First-principles data

We ran PBEsol on Ag<sub>2</sub>O<sub>3</sub> (disilver trioxide) [Fdd2, no. 43] and found that its a is 10.44 Å, its lattice constant b is 12.82 Å, its c is 3.684 Å, its mass per unit volume is 7.105 g/cc, its average nearest-neighbor distance is 1.978 Å and its distance from silver to the closest atom in its first coordination shell is 1.956 Å. Experiment gives it a = 10.49, b = 12.869, c = 3.664 Å (diffraction, on the paper's own axes) and a density of 7.084 g/cm³.
We ran rev-vdW-DF2 on Mo<sub>4</sub>STe<sub>7</sub> [P3m1, no. 156] and found that its a is 3.488 Å, its c is 27.66 Å, its mass per unit volume is 7.460 g/cc, its average nearest-neighbor distance is 2.682 Å, its distance from tellurium to the closest atom in its first coordination shell is 2.722 Å and its longest Te–X distance (X = first-shell neighbor) is 2.740 Å.